Computed values

hcp Au [P63/mmc] was studied in SG4, where its density of states within about 0.2 eV of the Fermi level equals 0.298 states/eV per atom and its mean Fermi velocity equals 12.83 10⁵ m/s.

Ta2Sn [I4/mmm] was studied in optB88-vdW, where its volume equals 19.3 Å³ per atom.

Within DFT (r2SCAN), In$_4$LaCa [Imm2] (-3% uniaxial strain along [100]) is found to have a longest distance from Ca to its first shell of neighbours of 3.490 Å and a mean transverse strain of 1.031 %.

Mo3WSe12 [R-3] was studied in PET-OMAD-S (machine-learned potential), where its shear modulus (Hill average) equals 47.79 GPa, its Young's modulus (Hill average) equals 118.2 GPa, its highest zone-centre vibration of the computed cell equals 262.2 cm⁻¹, its energy of mixing from WSe3 and MoSe3 in the Im-3 structure equals 0.403 meV/atom, its Poisson's ratio (Hill average) equals 0.237 and its longitudinal speed of sound in a polycrystal equals 4.487 km/s.

Within DFT (PBEsol), scheelite-type ScVO4 [I41/a] (+2% biaxial strain in the (110) plane, other dimensions held) is found to have a lowest optical phonon at the zone centre (negative if imaginary) of 156.7 cm⁻¹, a mean electronic relative permittivity of 6.055 and a long-wavelength refractive index (mean over directions) of 2.461.

Within DFT (r2SCAN), MgScCu2 [Fm-3m] (+2% biaxial strain in the (111) plane, other dimensions held) is found to have a density of states within about 0.2 eV of the Fermi level of 0.645 states/eV per atom, a mean Fermi velocity of 5.273 10⁵ m/s, an energy relative to the unstrained cell of 8.166 meV/atom and a mean in-plane stress, positive in tension of 3.851 GPa.

Rh$_3$P$_3$I$_5$Cl [P31m] was studied in PET-MAD-S 1.6+D3(BJ) (machine-learned potential), where its volume equals 24.9 Å³ per atom.

Within evGW@r2SCAN, H$_4$GeNCl$_3$ [R3] (at 0.5 GPa) is found to have a computed band gap of 4.96 eV.

Within DFT (r2SCAN), Ge$_7$Si$_3$ [R3m] (+2.4% biaxial strain in the (11-20) plane, other dimensions held) is found to have a lowest optical phonon at the zone centre (negative if imaginary) of 54.95 cm⁻¹.

Within PBEsol+DMFT, NiPtRhW [I-4m2] is found to have a largest lasting moment of a d shell in the paramagnet of 0.089 μB, a largest instantaneous moment of a d shell of 1.246 μB and a mass enhancement of the quasiparticles of 1.204.

Sn$_3$Ge$_8$Si [P3m1] (+6.75% shear strain between [11-20] and [0001]) was studied in GFN1-xTB (tight binding) (remark: without LO-TO splitting), where its highest zone-center phonon frequency equals 318 cm⁻¹.

MgAu2Al [Fm-3m] was studied in N12, where its volume equals 16.6 Å³ per atom.

Within DFT (r2SCAN), monoclinic Bi$_2$O$_3$ (remark: without LO-TO splitting) is found to have a highest zone-center phonon frequency of 543 cm⁻¹.

O1-NiO$_2$ (+1.2% shear strain between [1-100] and [0001]) was studied in PBEsol+DMFT, where its largest lasting moment of a d shell in the paramagnet equals 0.011 μB and its largest instantaneous moment of a d shell equals 1.191 μB.

BiPt$_4$Sc$_4$Sb$_3$ [P-43m] was studied in DFT (r2SCAN), where its density equals 9.765 g/cm³, its mean distance to the nearest neighbour equals 2.750 Å, its lattice constant a equals 6.390 Å, its mean distance from Sb to its 4 nearest neighbours equals 2.750 Å and its mean distance from Bi to its 4 nearest neighbours equals 2.819 Å.

Within HSE12, KH$_2$N [Cm] is found to have a computed smallest direct gap of 3.753 eV.

Cd4SSeTe2 [P-42m] (+6.75% shear strain between [001] and [100]) was studied in hybrid DFT (HSE06), where its computed band gap equals 1.21 eV.

Au2ZnSiS4 [Pmn21] was studied in hybrid DFT (HSE06), where its longest distance from S to its first shell of neighbours equals 2.551 Å.

Within mBEEF, RuO$_2$ [P4$_2$/mnm] (-1.5% biaxial strain in the (001) plane) is found to have a volume of 10.2 Å³ per atom. When unstrained RuO2 (P42/mnm) is measured, the volume is 10.45 Å³/atom (diffraction).

SnPt$_2$Rh [P4/mmm] (+1.2% uniaxial strain along [110]) was studied in hybrid DFT (HSE06) (remark: without LO-TO splitting), where its highest zone-center phonon frequency equals 209 cm⁻¹.

Within rSCAN, RhYSe [F-43m] is found to have a volume of 20.8 Å³ per atom.

Cu$_3$ScY$_2$O$_6$ [C2/m] was studied in DFT (r2SCAN), where its volume equals 14.4 Å³ per atom.

Within rVV10, H$_8$N$_2$IBr [P4mm] is found to have a volume of 12.5 Å³ per atom.

In$_3$Ga$_5$N$_8$ [P3m1] was studied in DFT (r2SCAN), where its lattice constant a equals 3.312 Å, its lattice constant c equals 21.75 Å, its density equals 6.472 g/cm³ and its mean distance to the nearest neighbour equals 1.985 Å.